Simulation summary

compound, symmetry, system, expt., functional, remark, result
Ba2InSbSe5, "Cmc2_1, orthorhombic", -, -, GGA-PBEsol, -, formation enthalpy -1.20 eV/atom
Fe2P-type dinickel phosphide, -, -, "a = 5.865, c = 3.387 Å (Guinier X-ray powder diffraction)", revPBE, -, lattice constant a 5.904 angstrom; c-axis length 3.397 angstrom
Y5Sn3, P63/mcm, -, volume = 28.03 Å³/atom (diffraction), rev-vdW-DF2, -, mean atomic volume 28.0 Å^3/atom
antimony selenoiodide, "Pnma, orthorhombic", -, -, LDA, the highest polar mode's, frequency of the q = 0 transverse optical mode 206 1/cm
ottemannite tin sesquisulfide, "Pnma, orthorhombic", -, volume = 23.28 Å³/atom (diffraction), r2SCAN0, -, mean atomic volume 24.9 Å^3/atom
cubic ferrosoferric oxide, -, -, formation enthalpy = -1118 kJ/mol (cubic), LDA, -, formation enthalpy -1.39 eV/atom
manganese phosphorus triselenide, "R-3, rhombohedral", -, -, optB88-vdW, -, formation enthalpy -0.26 eV/atom
tetragonal molybdenum disilicide, -, -, a = 3.202 Å (C11b), revTPSS, -, lattice constant a 3.187 angstrom; c-axis length 7.829 angstrom
CsYTe3O8, "R-3, rhombohedral", at the r2SCAN geometry, -, QSGW with the vertex, -, computed band gap 6.08 eV
zinc dibromide, "I4_1/acd, tetragonal", -, "a = 11.434, c = 21.8 Å", OFR2, -, lattice constant a 11.319 angstrom; c-axis length 21.612 angstrom
kyawthuite (bismuth antimonate), -, -, "highest zone-centre phonon = 783 cm⁻¹ (powder, Raman)", "PET-OMAD, harmonic, on a structure that the potential relaxed and DFT didn't", without LO-TO splitting, highest phonon wavenumber at q = 0 (without LO–TO splitting) 722 1/cm
bytízite (Cu3SbSe3), -, -, volume = 20.70 Å³/atom (diffraction), OFR2, -, mean atomic volume 20.1 Å^3/atom